Computed values

| compound | space group | case | method | result | lab value |
|---|---|---|---|---|---|
| Pb<sub>2</sub>SnO<sub>4</sub> | I4/mmm, no. 139 | - | PET-OMAD-S (machine-learned potential) | atomic volume 15.1 Å³/atom | - |
| IrBiS | P213 | -3.6% uniaxial strain along [001], other dimensions held | r2SCAN+D3(BJ)+SOC | computed bandgap 0.81 eV | - |
| ZrNb2VN4 | P2/m | spins alternating (100) planes | r2SCAN meta-GGA | crystal density 7.404 g/cm³; ⟨d<sub>NN</sub>⟩ 2.189 angstrom | - |
| Rb<sub>4</sub>HgP<sub>2</sub> | R-3m, no. 166 | - | B3LYP | computed bandgap 1.78 eV | - |
| ThFe2Si2 | I4/mmm | - | PET-OMat-S (machine-learned potential) | lowest zone-centre optic mode frequency (negative when imaginary) 128.1 cm⁻¹ | - |
| 87R-SiC | - | -0.75% [1-100] uniaxial strain | Tersoff (force field) | E(ε) − E(0) 0.823 meV per atom; uniaxial tensile stress (negative in compression) -3.393 GPa | - |
| NiS2 | Pnnm | - | DFT (PBEsol) | atomic volume 14.4 Å³/atom | NiS2 (Pa-3): volume 15.33 Å³/atom (diffraction) |
| post-aragonite CaCO<sub>3</sub> | Pmmn, no. 59 | under an applied pressure of 8 GPa | r2SCAN meta-GGA | m<sub>h</sub>* (harmonic average over directions) 1.345 m₀ | - |
| Nb<sub>8</sub>Si | I4/mmm, no. 139 | - | mBEEF | formation enthalpy -0.10 eV/atom | - |
| Cs2MgI4 | P21/m | - | r2SCAN meta-GGA | atomic volume 50.0 Å³/atom | - |
| wolframite-type NiMoO<sub>4</sub> | - | - | DFT (PBEsol) | formation enthalpy -1.62 eV/atom | NiMoO4 (C2/m): formation enthalpy -251.3 kcal/mol (298 K) |
| URh2Si2 | I4/mmm | - | DFT (PBEsol) | atomic volume 15.7 Å³/atom | volume 16.10 Å³/atom (diffraction) |